Simulation summary

Formula  Space group  Theory  Atomic volume [Å³ per atom]  lab value
Ti<sub>4</sub>MoCu<sub>3</sub>  P4/mmm  DFT-PBEsol  14.4  -
AgAlS<sub>2</sub>  P-4m2  DFT-r2SCAN  21.2  AgAlS2 (P3m1): volume 18.14 Å³/atom (diffraction)